Simulation summary

Task: estimate the sX-LDA result for 2H-SnS2 (space group P-3m1) (+2.25% shear strain between [0001] and [11-20]).
Answer: calculated min. direct gap 2.438 eV, strain energy 0.337 meV atom⁻¹ and shear stress τ 0.194 GPa
In experiments on unstrained SnS2 (P-3m1), the smallest direct gap is 2.88 eV (optical measurement).

Q: What does HSE06 give for ordered PbS₀.₆Se₀.₄ (space group R3̄m)?
A: The calculated min. direct gap is 0.803 eV.

Q: What does DD-r2SCANH+SOC give for ZnMg₃Ge₂O₈ (space group R3̄m) (in the unit cell of Mg₃ZnSi₂O₈)?
A: The calculated min. direct gap is 6.598 eV.

Q: What does HLE16 give for ordered Ga₀.₅Al₀.₅N (space group R3m) ([112̄0] axis strained uniaxially by +0.5%)?
A: The calculated min. direct gap is 3.425 eV.

Q: What does GW (G₀W₀@PBEsol) give for BaO (space group P63/mmc) (started as wurtzite)?
A: The calculated min. direct gap is 3.393 eV.
When BaO (NaCl type, Fm-3m) is measured, the smallest direct gap is 3.98 eV (single crystal, 2 K, direct gap at X point).

Task: estimate the WC result for ScMgNO (space group P4/mmm) ([001] axis strained uniaxially by +1.2%).
Answer: calculated min. direct gap 0.799 eV

Task: estimate the r2SCAN+D3(BJ)+SOC result for MgO (space group P3m1).
Answer: calculated min. direct gap 4.345 eV
Experiment gives MgO (rock-salt, Fm-3m) a band gap of 8.0 eV (approximate value).

Task: estimate the HSE06 result for SnSrTe₂ (space group R3̄m).
Answer: calculated min. direct gap 1.679 eV

Q: What does HSEsol give for Cs3RbLi2P2 (space group Pm) (-3% uniaxial strain along [100])?
A: The calculated min. direct gap is 1.541 eV.

Task: estimate the HSE06 result for CdCu₂GeSSe₃ (space group Cm) (at 4 GPa).
Answer: calculated min. direct gap 1.239 eV

Q: What does HSE06 give for AlSc₂N₃ (space group C2/m) (in the unit cell of Sc₂GaN₃)?
A: The calculated min. direct gap is 2.446 eV.

Task: estimate the r2SCAN50 result for Sn₂ZrS₄Se₂ (space group Cm) (biaxially strained by +1.5% in the (010) plane).
Answer: calculated min. direct gap 4.093 eV

Task: estimate the HSE06 result for TlLi₂SbBr₆ (space group R3̄).
Answer: calculated min. direct gap 3.139 eV

Q: What does HSE06 give for CsK2Cl3 (space group P-3m1) (on the lattice of CsK2Br3)?
A: The calculated min. direct gap is 5.817 eV.

Task: estimate the PBE0 result for CdO (space group Pm3̄n).
Answer: calculated min. direct gap 2.281 eV
Experimentally, CdO (rock salt, Fm-3m) has a smallest direct gap of 2.3 eV.

Q: What does HSE06 give for Na₂SbInTe₄ (space group P2/m)?
A: The calculated min. direct gap is 0.950 eV.

Q: What does GW (G₀W₀@r2SCAN) give for Pb₅SSe₃Te (space group R3m)?
A: The calculated min. direct gap is 0.798 eV.

Task: estimate the HSE06 result for Ga₂O₃ (space group Pnnm) (in the unit cell of Al₂O₃).
Answer: calculated min. direct gap 3.438 eV
When unstrained Ga2O3 (β, monoclinic, C2/m) is measured, the smallest direct gap is 4.76 eV.

Q: What does PBEsol give for MgGeAs₂O₈ (space group C2/m)?
A: The calculated min. direct gap is 2.009 eV.

Task: estimate the PBEsol+D3(BJ) result for Sr₃STe₂ (space group I4/mmm).
Answer: calculated min. direct gap 1.594 eV

Q: What does B3LYP give for MgPb₃Se₂Te₂ (space group R3m) (in the unit cell of Pb₃CdSe₂Te₂)?
A: The calculated min. direct gap is 1.496 eV.

Task: estimate the PBEsol+SOC result for PtO2F2 (space group P-1).
Answer: calculated min. direct gap 1.203 eV

Task: estimate the revTPSS result for Al3BP4 (space group Amm2).
Answer: calculated min. direct gap 1.048 eV

Task: estimate the r2SCAN+D4 result for Sr₂SiF₈ (space group C2/m) ([001] axis strained uniaxially by +2%).
Answer: calculated min. direct gap 7.574 eV